Calculated properties

Crystal	Symmetry	System	Functional	Remark	Result	measured
AlGa₂As₂Sb	Cm	germanium substitutional on antimony, substituted fraction x = 1/6	DFT (PBE)	-	substitution energy 0.55 eV	-
PtSSe	C2/m	bromine substitutional on sulfur, substituted fraction x = 1/12	PBE+D3(BJ)	-	cell length a 11.61 Å; cell length b 3.682 Å; c-axis lattice parameter 6.361 Å; average nearest-neighbor distance at the 3-coordinate dopant site 2.629 Å; volumetric strain based on volume per atom 1.312 %	-
AlGdO₃	R3̄c	-	HSEsol	doubtful: the step to a band edge, which was taken from another method's bands, may not hold here	calculated electronic band gap 6.35 eV	AlGdO3 (Pnma): optical gap 7.08 eV (host exciton energy)
GaInS₂	R3m	two-dimensional structure, number of layers: 4	DFT-LDA	doubtful	IP 6.37 eV	-
Sn₃SiO₈	Immm	neutral tin monovacancy (site 2 of 2), periodic cell with 36 atoms	DFT (PBEsol)	-	total spin moment m_s of the cell 3.929 Bohr magnetons; largest atomic spin magnetic moment 0.569 Bohr magnetons	-
Zn₂BeS₂Te	Imm2	neutral antisite tellurium on the sulfur sublattice (next to 4 Zn), periodic cell with 30 atoms	HSE06@PBE	-	calculated largest E_g near the Fermi energy 2.247 eV; calculated electronic gap between occupied and empty levels 2.247 eV	-
B1 CdO(001) surface	-	9.4 Å thick film	DFT (PBEsol)	-	density of states N(E) averaged over approximately E_F ± 0.2 eV 0.162 states/eV per atom	-
Sn3ZnO4	Pmm2	-	HSE06@PBE	-	calculated smallest valence-to-conduction band gap at the same k-point 2.334 eV	-